First-principles data

1. rhombohedral Al2PSb (R3m), at 0.5 GPa: PBE a 4.128 Å, cell length c 20.34 Å, ρ 3.430 g/cm3, average nearest-neighbour interatomic distance 2.462 Å, minimum first-shell distance around Sb 2.601 Å, longest center-to-vertex distance in the Sb coordination polyhedron 2.670 Å
2. orthorhombic CdCaB4H16 (Cmm2): HSE06 theoretical band-gap energy 6.20 eV
3. Ba2ScNbO6 (P4/mmm), +1% uniaxial strain along [110]: PET-OMat-S (machine-learned potential) mean atomic volume 14.6 A^3/atom
4. InNbS3 (indium niobium sulfide), freestanding sheet, +0.75% biaxial strain in its plane: PBEsol+SOC (remark: doubtful) work function φ 4.31 eV
5. rhombohedral Y2In2AlN5 (yttrium indium aluminum nitride) (R-3m): MACE-MPA-0+D3(BJ) (machine-learned potential) second-order elastic constant C44 91.11 GPa, Poisson's ratio (Voigt–Reuss–Hill average) 0.285, longitudinal wave velocity of the polycrystalline aggregate 6.535 km/s, vt (polycrystal) 3.581 km/s, θD^el 512.7 K
6. rock salt lithium chloride: RPBE theoretical band-gap energy 6.71 eV [measured: band gap = 9.4 eV]
7. TiSn2S6 (P-3m1): vdW-DF theoretical direct band gap 0.581 eV
8. RhCuAl2 (P4mm): PBE N(E) within ~0.2 eV of EF 0.438 states/eV per atom, mean Fermi speed 4.831 10⁵ m/s
9. MoP (P-6m2), +1.6% uniaxial strain along [0001]: PBEsol mean atomic volume 14.2 A^3/atom [measured: unstrained MoP (P-6m2): volume = 14.35 Å³/atom (diffraction)]
10. orthorhombic Ta2Nb2MoC5 (tantalum niobium molybdenum carbide) (Imm2): PBEsol (remark: doubtful: it includes the strain energy of another functional's geometry) formation energy per atom -0.51 eV atom⁻¹
11. LiNb2VO8 (Pmmn): PBE+U highest spin magnetic moment among all atomic sites 0.000 Bohr magnetons
12. rhombohedral Pd-Au compound PdAu (R-3m), +0.75% biaxial strain in the (0001) plane: BLYP N(E) within ~0.2 eV of EF 0.677 states/eV per atom, mean Fermi speed 4.735 10⁵ m/s, strain energy per atom 0.921 meV per atom, mean biaxial stress (tension positive) 1.031 GPa
13. akimotoite (MgSiO3) (R-3): GW (G0W0@PBE) theoretical band-gap energy 9.15 eV [measured: MgSiO3 (enstatite, Pbca): band gap = 8.8 eV (300 K, normal-incidence specular reflectance)]
14. fluorite-type barium chloride: r2SCAN mean atomic volume 33.4 A^3/atom [measured: volume = 32.95 Å³/atom (diffraction)]
15. tetragonal Ag-Cu compound AgCu (P4/mmm), -3% uniaxial strain along [001]: r2SCAN ρ 9.887 g/cm3, average nearest-neighbour interatomic distance 2.696 Å, minimum first-shell distance around Ag 2.696 Å, longest center-to-vertex distance in the Ag coordination polyhedron 2.812 Å, mean transverse normal strain 1.358 % [measured: unstrained AgCu (amorphous): density = 9.75 g/cm³ (metallic glass)]
16. ScInGa2O6 (R3): PBE mean atomic volume 11.3 A^3/atom
17. monoclinic MgZnO2 (magnesium zinc oxide) (C2/m), +1% uniaxial strain along [001]: PBEsol longest center-to-vertex distance in the Zn coordination polyhedron 2.147 Å, mean transverse normal strain -0.258 %
18. orthorhombic GeSi2O6 (C222): HSE06 theoretical direct band gap 6.598 eV
19. zinc blende SnGe: WC (remark: doubtful) N(E) within ~0.2 eV of EF 0.052 states/eV per atom
20. rutile-type zirconium dioxide (P42/mnm): PBEsol mean atomic volume 12.7 A^3/atom [measured: ZrO2 (P21/c): volume = 11.70 Å³/atom (diffraction)]
21. tetragonal Pt-Ni-Sn compound Pt3Ni3Sn2 (P-4m2), -2.4% uniaxial strain along [110]: PBEsol mean atomic volume 14.2 A^3/atom
22. monoclinic HfSi3O8 (C2), on the lattice of GeSi3O8: PBEsol average nearest-neighbour interatomic distance 1.649 Å, ⟨dNN⟩ (Hf site, 4-fold coordination) 1.937 Å
23. tetragonal Ti-W-Co compound TiWCo6 (P4/mmm): PBE formation energy per atom -0.18 eV atom⁻¹
24. tetragonal Ca2ScNbO6 (calcium scandium niobium oxide) (P4/mmm): PBE formation energy per atom -3.00 eV atom⁻¹